{"compound": "MoCu5", "space_group": "R-3c", "method": "r2SCAN meta-GGA", "cell volume per atom [Å^3/atom]": 12.3}
{"compound": "PtTe", "space_group": "R-3m", "method": "r²SCAN+rVV10", "density of states within about 0.2 eV of the Fermi energy [states/eV per atom]": 0.458, "mean magnitude of the group velocity on the Fermi surface [10⁵ m/s]": 8.578}
{"compound": "ferroelectric LiTaO3", "method": "DFT (PBEsol)", "cell volume per atom [Å^3/atom]": 10.5, "lab value": "volume = 10.57 Å³/atom (293 K, diffraction)"}
{"compound": "MnN", "space_group": "I-4m2", "system": "+1.5% (001) biaxial strain", "method": "DFT (PBE)", "cell volume per atom [Å^3/atom]": 10.0}
{"compound": "PdSi", "space_group": "P4/nmm", "method": "r2SCAN meta-GGA", "density of states within about 0.2 eV of the Fermi energy [states/eV per atom]": 0.229, "mean magnitude of the group velocity on the Fermi surface [10⁵ m/s]": 7.680}
{"compound": "Li2O", "space_group": "Fm-3m", "method": "GW (G0W0@PBEsol)", "calculated min. direct gap [eV]": 7.607}
{"compound": "TeP2", "space_group": "P63/mmc", "system": "lattice parameters set to WP2 values", "method": "DFT (PBE)", "calculated energy band gap [eV]": 0.00}
{"compound": "MgFeCr4O8", "space_group": "Imm2", "method": "DFT (PBE)", "lattice parameter a [angstrom]": 5.971, "length of lattice vector b [angstrom]": 5.987, "cell parameter along the c axis [angstrom]": 8.266, "density ρ [g/cc]": 4.676, "⟨d_NN⟩ [angstrom]": 1.986, "d_min(Fe–first shell) [angstrom]": 1.972}